Computed values

Experiment gives LaGaO3 (R-3c) a volume of 11.91 Å³/atom (diffraction). Within r²SCAN, rhombohedral LaGaO3 [R-3c] is found to have an atomic volume of 11.8 Å3/atom.